First-principles data

Sn (space group Pm-3m) was studied in DFT-LDA, where its volume equals 27.0 Å3/atom. Experimentally, Sn (I41/amd) has a volume of 27.06 Å³/atom (298 K, diffraction).

LiBiV2O7 (space group C2) was studied in MACE-MPA-0 (machine-learned potential) (remark: without LO-TO splitting), where its highest optical phonon frequency at Γ equals 877 1/cm.

Within GGA-PBEsol, rhombohedral Ni2PtCo2 (space group R3m, rhombohedral) ((11-20)-plane biaxial strain: +2.4%) is found to have a lattice strain Δd/d0 of the (11-20) planes of -1.373 %.

Within r2SCAN+rVV10, τ-AlMn is found to have a magnetization M of 1.32 Bohr magnetons per atom.

Within PET-OMat-S (machine-learned potential), trigonal Ni5Fe (space group P-3m1, trigonal) (at a pressure of 6 GPa) is found to have a volume of 10.4 Å3/atom.

Within GGA-PBE, monoclinic SnNiIn3 (space group Cm, monoclinic) is found to have a formation enthalpy of 0.05 eV per atom.

monoclinic TaSi3C2Ge2 (space group Pm, monoclinic) (-0.8% uniaxial deformation along [100]) was studied in PET-OMat-S (machine-learned potential), where its volume equals 14.5 Å3/atom.

Within GGA-PBEsol, trigonal InAuSe2 (space group P3m1, trigonal) is found to have an a of 4.293 Å, a c-axis length of 6.878 Å, a ρ of 7.104 g/cm3 and an average nearest-neighbor distance of 2.575 Å.

tetragonal Zn3P2 (-1% uniaxial deformation along [110]) was studied in GGA-PBE (remark: doubtful: the gap is so narrow that the bands may be inverted), where its harmonic mean of the directional hole effective masses equals 0.191 m_0.

Within GGA-PBE, orthorhombic AlAuPt10P2 (space group Pmmm, orthorhombic) ((001)-plane biaxial strain: +2.25%) is found to have a volume of 15.8 Å3/atom.

Within PET-OMat-S (machine-learned potential), rhombohedral FeCdC2O6 (space group R-3, rhombohedral) is found to have a C44 of 32.28 GPa, a ν_VRH of 0.324, a polycrystalline longitudinal sound velocity of 5.800 km s⁻¹, a vt (polycrystal) of 2.960 km s⁻¹ and a θD from the mean sound velocity of 442.7 K.

Within PET-MAD-S 1.6 (machine-learned potential), orthorhombic AlGaNAs (space group Pmm2, orthorhombic) is found to have a Voigt–Reuss–Hill shear modulus of 59.24 GPa, a polycrystalline Young's modulus (Hill) of 150.1 GPa, a ν_VRH of 0.267, a HV (empirical estimate) of 8.945 GPa, a polycrystalline longitudinal sound velocity of 6.233 km s⁻¹ and a vt (polycrystal) of 3.513 km s⁻¹.

B2 MgY (space group Pm-3m, cubic) was studied in GGA-PBEsol, where its ρ equals 3.544 g/cm3, its average nearest-neighbor distance equals 3.254 Å, its a equals 3.757 Å and its average Mg-site bond length (8 nearest neighbors) equals 3.254 Å. In the lab, MgY (Pm-3m) shows a = 3.79 Å (CsCl type, 298 K).

orthorhombic Ge2SSe (space group Pmn2_1, orthorhombic) ((010)-plane biaxial strain: +3%) was studied in rev-vdW-DF2, where its distance from Ge to its farthest first-shell neighbor equals 2.612 Å and its lattice strain Δd/d0 of the (010) planes equals -1.403 %.

trigonal HgPbSeTe (space group P3m1, trigonal) was studied in GGA-PBE (remark: without LO-TO splitting), where its highest optical phonon frequency at Γ equals 137 1/cm.

PtCuGa6 (space group P-6m2) was studied in GGA-PBE (remark: doubtful: it includes the strain energy of another functional's geometry), where its formation enthalpy equals -0.07 eV per atom.

A sheet of GaTe (+2.4% biaxial strain in its plane) was studied in revTPSS, where its harmonic mean of the directional hole effective masses equals 1.283 m_0, its energy difference ΔE with respect to the unstrained lattice equals 8.220 meV per atom and its avg. in-plane σ2D (tension > 0) equals 1.527 N/m.

rhombohedral Li2SbNbO6 (space group R3, rhombohedral) was studied in MS2, where its calculated Eg (direct) equals 3.493 eV.

B2 MgAu (space group Pm-3m) (at 4 GPa) was studied in GGA-PBEsol, where its volume equals 16.6 Å3/atom. As measured, MgAu (Pm-3m) at ambient pressure has a volume of 17.48 Å³/atom (diffraction).

Within revTPSS, tetragonal MoHfK2O6 (space group P4/mmm, tetragonal) is found to have a N(E) within ~0.2 eV of EF of 0.105 states/eV per atom.

A sheet of HfTeS2 was studied in GGA-PBE (remark: doubtful), where its E_vac − EF equals 4.69 eV.

Within HSE06 hybrid DFT, GaBAs2 (space group P-4m2) (on the lattice of AlBAs2) is found to have a calculated energy band gap of 1.05 eV.

NiAl2 (space group I4/mmm) was studied in PW91 (remark: without LO-TO splitting), where its highest optical phonon frequency at Γ equals 450 1/cm.

trigonal MoTiS2Te2 (space group P3m1, trigonal) was studied in rev-vdW-DF2, where its N(E) within ~0.2 eV of EF equals 0.487 states/eV per atom.

Within r2SCAN meta-GGA, T′-Pr2CuO4 (space group I4/mmm) (+2.4% biaxial strain in the (001) plane) is found to have a magnetization M of 0.54 Bohr magnetons per atom.

monoclinic IrTi5Hf2Si8 (space group Pm, monoclinic) was studied in r2SCAN meta-GGA, where its a equals 6.461 Å, its lattice constant b equals 3.729 Å, its c-axis length equals 10.04 Å, its ρ equals 6.958 g/cm3, its average nearest-neighbor distance equals 2.497 Å and its conventional-cell β equals 91.52 degrees.

monoclinic Ge2InSbTe5 (space group Cm, monoclinic) was studied in r2SCAN meta-GGA, where its volume equals 31.9 Å3/atom.

Within GGA-PBE, tetragonal Pt3Ir3Ti2B2 (space group P4mm, tetragonal) (at a pressure of 6 GPa) is found to have a volume of 14.2 Å3/atom.

Within MS2, monoclinic RuHfSr2O6 (space group C2/m, monoclinic) ((001)-plane biaxial strain: +3%) is found to have a magnetization M of 0.20 Bohr magnetons per atom.

monoclinic CuAuNa4P2 (space group C2/m, monoclinic) ((100)-plane biaxial strain: -1.5%) was studied in GGA-PBE (remark: doubtful), where its harmonic mean of the directional hole effective masses equals 0.479 m_0.

β-MoSi2 (space group P6222) (+3% biaxial strain in the (0001) plane, other dimensions held) was studied in PET-OMat-S (machine-learned potential) (remark: without LO-TO splitting), where its highest optical phonon frequency at Γ equals 390 1/cm. When unstrained MoSi2 (I4/mmm) is measured, the highest zone-centre phonon is 440 cm⁻¹ (Raman scattering).

InAlP2 (space group P3m1) (on the lattice of InAlAs2) was studied in PBEsol+D3(BJ), where its Voigt–Reuss–Hill shear modulus equals 36.27 GPa, its polycrystalline Young's modulus (Hill) equals 86.99 GPa, its C11 equals 99.78 GPa, its C12 equals 26.63 GPa and its C13 equals 16.06 GPa.